{"formula": "ordered In₀.₅Al₀.₅N", "sg": "P3m1", "xc": "r2SCAN", "formation energy [eV/atom]": -0.74}
{"formula": "rock-salt SnTe", "xc": "r2SCAN", "volume [Å³/atom]": 32.4, "experimental value": "volume 31.11 Å³/atom (diffraction)"}
{"formula": "CuSiN2", "sg": "P-6m2", "xc": "r2SCAN+D3(BJ)", "calculated band gap [eV]": 0.00}
{"formula": "CoFe₇B₄", "sg": "Cmm2", "xc": "PET-OMat-S (machine-learned potential)", "remark": "without LO-TO splitting", "highest zone-center phonon frequency [cm-1]": 547}
{"formula": "Sn3GeO4", "sg": "Cm", "case": "at 8 GPa", "xc": "LDA", "volume [Å³/atom]": 14.0}
{"formula": "ordered AlP₀.₅As₀.₂₅Sb₀.₂₅", "sg": "Amm2", "xc": "PBE", "calculated smallest direct gap [eV]": 0.668}
{"formula": "WO₃", "sg": "Pm-3m", "case": "+2.4% (001) biaxial strain", "xc": "r2SCAN", "energy relative to the unstrained cell [meV/atom]": 31.40, "mean in-plane stress, positive in tension [GPa]": 14.69}
{"formula": "KAl₂Ga", "sg": "F-43m", "xc": "PET-MAD-S 1.6 (machine-learned potential)", "elastic constant C11 [GPa]": 53.55, "elastic constant C12 [GPa]": 27.45, "elastic constant C44 [GPa]": -27.73}
{"formula": "ordered In₀.₇₅Ga₀.₂₅S", "case": "freestanding sheet, strained +1% along both in-plane axes", "xc": "r2SCAN", "mean electron effective mass [m_e]": 0.26}
{"formula": "GeBi4Te7", "sg": "P-3m1", "case": "-1% biaxial strain in the (0001) plane", "xc": "GFN1-xTB (tight binding)", "energy relative to the unstrained cell [meV/atom]": 0.814, "mean in-plane stress, positive in tension [GPa]": -0.495}
{"formula": "HfNbCN", "sg": "P3m1", "xc": "PW91", "density of states within about 0.2 eV of the Fermi level [states/eV per atom]": 0.173, "mean Fermi velocity [10⁵ m/s]": 4.666}
{"formula": "anatase-type SnO₂", "xc": "PBEsol", "remark": "without LO-TO splitting", "highest zone-center phonon frequency [cm-1]": 722, "experimental value": "SnO2 (rutile, P42/mnm): highest zone-centre phonon 779.5 cm⁻¹ (powder, 80 K, Raman spectroscopy)"}
{"formula": "Fe₅BSi₂", "sg": "I4/mcm", "xc": "PBE", "volume [Å³/atom]": 10.4}
{"formula": "W2Re2SeTe7", "sg": "P3m1", "xc": "rev-vdW-DF2", "density of states within about 0.4 eV of the Fermi level [states/eV per atom]": 0.488, "spin polarisation near the Fermi level [%]": 17.51, "largest spin moment on one atom [μB]": 0.515}
{"formula": "SnSe₂", "case": "freestanding sheet", "xc": "PBE", "mean in-plane Young's modulus of the sheet [N/m]": 56.63}
{"formula": "ordered Cd₀.₅Zn₀.₅S₀.₅Se₀.₅", "sg": "Pmm2", "case": "-1.6% uniaxial strain parallel to [001]", "xc": "PBE", "lowest optical phonon at the zone centre (negative if imaginary) [cm⁻¹]": 59.96}